PBEsol run on GeSi5N8 [R-3m] finished: theoretical largest gap near EF = 2.367 eV, theoretical occupied-unoccupied gap = 2.367 eV
WC run on In3Al2PAs4 [Cm], neutral P-on-As antisite defect (next to 1 Al and 3 In), 30 atoms/cell finished: theoretical largest gap near EF = 0.418 eV, theoretical occupied-unoccupied gap = 0.418 eV
HSE03 run on SnSe2 (tin diselenide), nanosheet finished: theoretical largest gap near EF = 1.257 eV, theoretical occupied-unoccupied gap = 1.257 eV
r2SCANh run on BN (boron nitride) [P-6m2], neutral N vacancy (site 1 of 2), 36 atoms/cell finished: theoretical largest gap near EF = 2.785 eV, theoretical occupied-unoccupied gap = 0.959 eV, total magnetic moment per cell = 1 Bohr magnetons, highest spin magnetic moment among all atomic sites = 0.103 Bohr magnetons; vs experimental value: undoped BN (P-6m2): optical gap = 6.04 eV (deep-UV cryogenic micro-photoluminescence of the exciton)
HSE06 run on TiSnS3Se [P3m1], neutral S-on-Sn antisite defect, 24 atoms/cell finished: theoretical largest gap near EF = 0.852 eV, theoretical occupied-unoccupied gap = 0.852 eV
HSE06 run on HfSn2S5Se, P-for-S substitution (site 3 of 5) in a sheet, 10% P substitution (remark: doubtful: the k-mesh, or the interpolation on it, may be too coarse) finished: theoretical largest gap near EF = 1.129 eV, total magnetic moment per cell = 0.000 Bohr magnetons, highest spin magnetic moment among all atomic sites = 0.016 Bohr magnetons
HSE06@PBE run on Lu2CdS4 [I4_1/amd] finished: theoretical largest gap near EF = 2.134 eV, theoretical occupied-unoccupied gap = 2.134 eV; vs experimental value: Lu2CdS4 (Fd-3m): band gap = 2.5 eV (powder, 300 K, optical)
LDA run on GeSb2Se4 [R3m], Br-for-Se substitution (next to 3 Ge), 1-in-16 replacement finished: theoretical largest gap near EF = 0.236 eV, theoretical occupied-unoccupied gap = 0.000 eV